CdZn4Te5 (Cm), (010) surface, 4.3 Å film / PBEsol / calculated direct band gap: 2.306 eV
PtPdAgAl intermetallic (P4mm), Cd_Al defect, 1 out of 8 / HSE06 (remark: doubtful: it includes the strain energy of another functional's geometry) / substitution energy E_sub: 2.26 eV
MgCdZnSe3 (magnesium cadmium zinc selenide) (P6_3mc) / MACE-MPA-0 (machine-learned potential) / Hill-averaged shear modulus G_H: 17.55 GPa / E_VRH: 46.67 GPa / c11: 69.94 GPa / c12: 36.78 GPa / c13: 28.12 GPa / c33: 85.04 GPa
CaCr2Se4 (P2/m), neutral Se vacancy (3-fold site), 28-atom cell / PBEsol / calculated maximum gap around the Fermi energy: 0.233 eV / calculated energy gap between occupied and unoccupied states: 0.000 eV
ScRhAs (scandium rhodium arsenide) (P31m) / LDA / DOS near E_F (about ±0.4 eV): 0.647 states/eV per atom
CaMg4Ag2 intermetallic (P4_2/mnm), (001)-oriented surface, 9.1 Å thick / r²SCAN / average nearest-neighbor distance ⟨d_NN⟩: 2.828 Å / slab thickness between the outermost nuclei: 6.768 Å / shortest interatomic contact: 2.748 Å
TaNb3Ru4 (I4/mmm) / optPBE-vdW / DOS near E_F (about ±0.4 eV): 1.132 states/eV per atom
PdAuIn intermetallic (R-3m), (11-20)-oriented surface, 8.8 Å thick / MS-B86bl / calculated electronic band gap: 0.00 eV
Ca3Mn2O7 (calcium manganese oxide) (Cmc2_1), Cl_O defect (site 3 of 4), 1 out of 28 / HSE06 (remark: not the ground state) / calculated maximum gap around the Fermi energy: 0.830 eV / calculated energy gap between occupied and unoccupied states: 0.000 eV / net μ_spin per cell: 25 Bohr magnetons / maximum atom-resolved spin moment: 3.200 Bohr magnetons; vs experiment: undoped Ca3Mn2O7 (Cmc21): band gap 1.29 eV (polycrystal, 295 K, diffuse reflectance)
LaY2B6 (lanthanum yttrium boride) (R-3m) / r²SCAN / DOS near E_F (about ±0.4 eV): 0.372 states/eV per atom / Hill-averaged shear modulus G_H: 77.37 GPa / E_VRH: 193.4 GPa / maximum phonon frequency at Γ (simulation cell): 709.9 cm⁻¹ / formation energy referenced to the P6/mmm phases of YB2 and LaB2: 51.16 meV per atom / Poisson's ratio (Hill): 0.250
SrNi11AuB6 (Cm) / r2SCAN+SOC / DOS near E_F (about ±0.4 eV): 0.473 states/eV per atom
Ni2Cu intermetallic (I4_1/amd), (001)-oriented surface, 20.9 Å thick / HISS / net spin moment: 0.57 Bohr magnetons per atom
BeBaAsH (P3m1) / SevenNet-l3i5 (machine-learned potential) / K_0: 57 GPa
Ba2YS3 (C2/m) / SevenNet-l3i5 (machine-learned potential) / E_form: -2.02 eV/atom
sodium nickelate (Pmmn) / mBEEF (remark: doubtful: a missing or small moment may come from starting with too little spin, or none) / DOS near E_F (about ±0.2 eV): 0.231 states/eV per atom
MgZnO2 (magnesium zinc oxide) (P-4m2) / HSE06 / calculated direct band gap: 3.434 eV; vs experiment: MgZnO2 (alloy, P63mc): band gap 4.5 eV (film)